Calculations on the (11-20) surface of hexagonal-diamond Ge [P63/mmc] (12.0 Å film, hydrogen-capped) with DFT-PBEsol yield an ionisation energy of 4.34 eV. With DFT (LDA), we obtain for a 2D slab of Sb2TeS2 an ionisation energy of 5.31 eV. Calculations on a 2D slab of CdHfCl6 [R3, no. 146] (3-layer) with DFT-HSE06 (remark: doubtful: the reference from which the result counts may be unsound) yield an ionisation energy of 8.93 eV. Calculations on beta-Si3N4(0001) surface [P63/m, no. 176] (film thickness 5.8 Å) with PBE0@PBE yield an ionisation energy of 7.46 eV. With DFT-HSE06, we obtain for ZrS2(100) surface [Pca21, no. 29] (film thickness 9.6 Å) an ionisation energy of 4.76 eV. As measured, ZrS2 (P-3m1) has an ionisation energy of 6.9 eV (single crystal, (001) face, photoemission threshold). With r2SCAN+D3(BJ)-ATM, we obtain for A-type Y2O3(11-20) surface [P-3m1, no. 164] (film thickness 11.0 Å) an ionisation energy of 4.44 eV. With DFT (LDA), we obtain for InGaAlP3(11-20) surface [P3m1, no. 156] (film thickness 8.0 Å) an ionisation energy of 5.55 eV. Calculations on a 2D slab of MgSn2O3 [Cmme, no. 67] (layer count 1) with PBE+D3(BJ) yield an ionisation energy of 4.77 eV. Calculations on a 2D slab of ordered MoSe0.5Te1.5 [P21/m, no. 11] (layer count 1) with rev-vdW-DF2 (remark: doubtful) yield an ionisation energy of 5.34 eV. With DFT (LDA), we obtain for In2GaP2As(010) surface [Imm2, no. 44] (film thickness 18.4 Å) an ionisation energy of 5.14 eV. With DFT-PBE, we obtain for AlB2P2As(11-20) surface [P3m1, no. 156] (film thickness 7.0 Å) an ionisation energy of 5.25 eV. Calculations on wurtzite MgTe(10-10) surface (film thickness 15.8 Å) with LAK yield an ionisation energy of 6.11 eV. Calculations on scheelite-type HfGeO4(001) surface (film thickness 5.3 Å) with DFT-PBE yield an ionisation energy of 7.36 eV. Calculations on antifluorite Mg2Ge(111) surface [Fm-3m, no. 225] (film thickness 3.7 Å) with HSE06@PBE yield an ionisation energy of 3.81 eV. Calculations on a 2D slab of 1T-HfSe2 (2-layer) with rSCAN yield an ionisation energy of 5.82 eV. With r2SCAN+D3(BJ), we obtain for a sheet of GaS [R3m] (2 layers) an ionisation energy of 6.21 eV. In experiments on GaS (P63/mmc), the ionisation energy is 6.5 eV. With DFT (LDA), we obtain for a 2D slab of As2Se3 [P21/c, no. 14] (layer count 1) an ionisation energy of 5.48 eV. Calculations on CdSnSb2(11-20) surface [R3m, no. 160] (film thickness 9.3 Å) with DFT-PBEsol yield an ionisation energy of 4.56 eV. Calculations on the (110) surface of CdZnSb4 [F222] (4.6 Å film) with DFT-PBE yield an ionisation energy of 4.10 eV. Calculations on ordered Ge0.75Sn0.25(10-10) surface [P-3m1, no. 164] (hydrogen-terminated film, 3.6 Å thick) with PBE+D3(BJ) yield an ionisation energy of 4.83 eV. With DFT-PBE, we obtain for the (100) surface of tetragonal LaOCl [P4/nmm] (6.2 Å film) an ionisation energy of 5.46 eV. With PBE+D3, we obtain for InAlO3(010) surface [Cc, no. 9] (film thickness 9.2 Å) an ionisation energy of 6.51 eV. With DFT-PBE, we obtain for TiGeO4(010) surface [Cmmm, no. 65] (film thickness 6.5 Å) an ionisation energy of 7.83 eV. With DFT-PBEsol, we obtain for KNaLi2Te2(110) surface [Pmma, no. 51] (film thickness 9.3 Å) an ionisation energy of 4.28 eV. With DFT-r2SCAN, we obtain for the (100) surface of ThOS [P4/nmm] (5.9 Å film) an ionisation energy of 5.54 eV. Calculations on the (110) surface of SnGe [F-43m] (11.0 Å film, hydrogen-capped) with DFT (LDA) yield an ionisation energy of 4.60 eV. With DFT-PBE, we obtain for MgZn2O3(010) surface [Imm2, no. 44] (film thickness 14.5 Å) an ionisation energy of 6.24 eV. Calculations on the (100) surface of ZrO2 [Pca21] (10.6 Å film) with PBE0@PBE yield an ionisation energy of 8.70 eV. Calculations on a 2D slab of WSSe [R3m, no. 160] (3-layer) with PBE+D3(BJ) (remark: doubtful) yield an ionisation energy of 3.75 eV. With PBEsol+D3(BJ), we obtain for a sheet of Ga4TeSeS2 [Cm] (2 layers) (remark: doubtful) an ionisation energy of 5.59 eV. Calculations on the (001) surface of rock-salt PbTe [Fm-3m] (9.8 Å film) with DFT-HSE06 yield an ionisation energy of 4.93 eV. In the lab, PbTe (Fm-3m) shows an ionisation energy of 4.9 eV (photoemission threshold). Calculations on zinc-blende AlP(110) surface [F-43m, no. 216] (film thickness 7.7 Å) with rSCAN yield an ionisation energy of 6.11 eV.